GeSi₅ (Imm2) / DFT (LDA) / volume: 19.9 Å³/atom
InGaZnO₄ (R3m), +1% equibiaxial strain in (0001) / DFT-PBEsol / lattice constant a: 3.348 Å / lattice constant c: 25.50 Å / density: 6.318 g/cm³ / mean distance to the nearest neighbour: 1.987 Å / shortest distance from O to its first shell of neighbours: 1.933 Å / longest distance from O to its first shell of neighbours: 2.204 Å; vs measured: InGaZnO4 (R-3m): density 6.1 g/cm³ (single crystal, epitaxial film, X-ray reflectivity)
PdCo3 (P4/mmm) / DFT-PBEsol / net magnetic moment: 1.39 μB/atom
K₂PtCl₄ (P4/mmm) / DFT-PBE / formation energy: -1.41 eV/atom; vs measured: formation enthalpy -1064 kJ/mol, or -1.575 eV/atom
delafossite AgTaN₂ (R3̄m), +0.5% equibiaxial strain in (112̄0) / DFT-PBE (remark: doubtful) / mean electron effective mass: 0.34 m_e
MgHfO3 (R3c) / DFT-PBEsol / formation energy: -3.30 eV/atom
Ba₃B₂N₄ (P2₁2₁2₁), +2.4% equibiaxial strain in (001) / DFT-PBEsol / mean in-plane stress, positive in tension: 2.095 GPa
Ge₃N₄ (I4̄3d) / DFT-PBE (remark: doubtful: it includes the strain energy of another functional's geometry) / formation energy: 0.08 eV/atom; vs measured: Ge3N4 (phase not stated): formation enthalpy -15.7 kcal/mol (298 K)
Cr₂OSI₂ (Pmm2) / SCAN / net magnetic moment: 1.00 μB/atom
ZrSnSe₄, sheet / PET-OMat-S (machine-learned potential) / formation energy: -0.80 eV/atom
Bi₂SbS₃ (P3̄m1), external pressure of 1 GPa / DFT (LDA) / change in volume: -1.497 %
ScBi₂FeO₆ (R3) / PET-OMat-S (machine-learned potential) / lowest optical phonon at the zone centre (negative if imaginary): 82.06 cm⁻¹
HfZrNbN₃ (P3m1), +0.5% equibiaxial strain in (0001) / DFT-PBE / density of states within about 0.2 eV of the Fermi level: 0.367 states/eV per atom / energy relative to the unstrained cell: 0.794 meV/atom / mean in-plane stress, positive in tension: 2.163 GPa
FeAu₇ (I4/mmm), uniaxial [110] strain of -1% / PET-OMat-S (machine-learned potential) / energy relative to the unstrained cell: 0.139 meV/atom / uniaxial stress, positive in tension: -0.224 GPa
Mo₂S₂SeTe (P3m1), uniaxial [112̄0] strain of +1% / PBE+D3(BJ) / lattice constant a: 3.261 Å / lattice constant c: 12.59 Å / density: 6.582 g/cm³ / mean distance to the nearest neighbour: 2.496 Å / shortest distance from S to its first shell of neighbours: 2.423 Å / longest distance from S to its first shell of neighbours: 2.433 Å
Be (P63/mmc), +1.6% biaxial strain in the (0001) plane, other dimensions held / WC / calculated band gap: 0.00 eV; vs measured: unstrained Be (P63/mmc): band gap 0 eV (a metal, no gap)